Within r²SCAN, orthorhombic BaSrTa$_2$O$_6$ [Amm2, No. 38] (with the lattice vectors of BaSrRu$_2$O$_6$) is found to have a theoretical band gap of 0.00 eV.

Within PET-OMat-S (machine-learned potential), trigonal Pb$_2$SnSeTe$_2$ [P-3m1, No. 164] is found to have a shear modulus (Hill average) of 20.13 GPa, a Young's modulus (Hill average) of 51.89 GPa, an elastic constant C11 of 66.69 GPa, an elastic constant C12 of 22.23 GPa, an elastic constant C13 of 34.01 GPa and an elastic constant C33 of 55.37 GPa.

InSn [Cmme] was studied in r²SCAN, where its density of states within about 0.2 eV of the Fermi level equals 0.440 states/eV per atom and its mean Fermi velocity equals 11.01 10⁵ m/s.

Within GGA-PBEsol, tetragonal Sc$_6$ZnInC$_2$ [P4/mmm, No. 123] (with the lattice vectors of Lu$_6$ZnInC$_2$) is found to have a mean distance to the nearest neighbour of 2.546 Å and a mean distance from the Sc site to its 2 nearest neighbours of 2.352 Å.

wurtzite aluminum nitride (P = 5 GPa) was studied in CHGNet 0.3.0+D3(BJ) (machine-learned potential), where its volume equals 10.1 Å³/atom. Experimentally, AlN (P63mc) at ambient pressure has a volume of 10.43 Å³/atom (diffraction).

Within rev-vdW-DF2, trigonal ordered Ge$_{0.875}$Si$_{0.125}$C [P3m1, No. 156] (-0.8% biaxial strain parallel to (0001)) is found to have a lattice constant a of 2.965 Å, a lattice constant c of 26.72 Å, a density of 5.161 g/cm³, a mean distance to the nearest neighbour of 1.884 Å, a shortest distance from Si to its first shell of neighbours of 1.824 Å and a longest distance from Si to its first shell of neighbours of 1.912 Å.

hexagonal GdOs$_3$Pb$_2$ [P6/mmm, No. 191] (P = 3 GPa) was studied in GGA-PBEsol, where its volume equals 19.8 Å³/atom.

zinc-blende InSb [F-43m] was studied in rSCAN, where its energy of formation equals -0.24 eV/atom. When InSb (F-43m) is measured, the formation enthalpy is -7.44 kcal/mol (298 K).

Within GGA-PBE, GdFe2Ge2 [I4/mmm] is found to have a volume of 16.3 Å³/atom.

Within GGA-PBE, hexagonal ordered Ta$_{0.5}$Nb$_{0.5}$N [P-6, No. 174] (-1.5% biaxial strain parallel to (0001)) is found to have a volume of 11.3 Å³/atom.

cubic rubidium cadmium fluoride [Pm-3m, No. 221] was studied in HSEsol, where its theoretical smallest direct gap equals 6.831 eV.

monoclinic Cu$_4$Al$_3$ [C2/m, No. 12] (ε$_{biax}$ = +2% in the (001) plane, all other strains zero) was studied in EAM (force field), where its energy relative to the unstrained cell equals 9.982 meV/atom and its mean in-plane stress, positive in tension equals 6.064 GPa.

orthorhombic ordered Hf$_{0.5}$Ti$_{0.5}$N [Pmmn, No. 59] (P = 4.5 GPa) was studied in DFT-LDA, where its density of states at the Fermi level equals 0.293 states/eV per atom.

zinc-blende ZnSe [F-43m] was studied in GW (G₀W₀@PBE), where its theoretical band gap equals 2.10 eV. Experimentally, it has a band gap of 2.7 eV (bulk).

ZrWO5 [Pm] (-1.5% biaxial strain in the (100) plane) was studied in PET-MAD-S 1.6 (machine-learned potential), where its volume equals 13.3 Å³/atom.

Within PBE+D3(BJ), orthorhombic NbWMo$_2$S$_8$ [Imm2, No. 44] is found to have a volume of 17.6 Å³/atom.